Computed values

Compound  Symmetry  Theory  Result  lab value
vulcanite copper monotelluride  -  r2SCAN+rVV10  E_form -0.07 eV per atom  formation enthalpy = -6 kcal/mol (298 K)
rhombohedral RbBO₂ (rubidium metaborate)  R3̄c  revPBE+D3  lattice parameter a 13.354 Å; lattice parameter c 7.763 Å  a = 13.157, c = 7.743 Å (293 K, diffraction)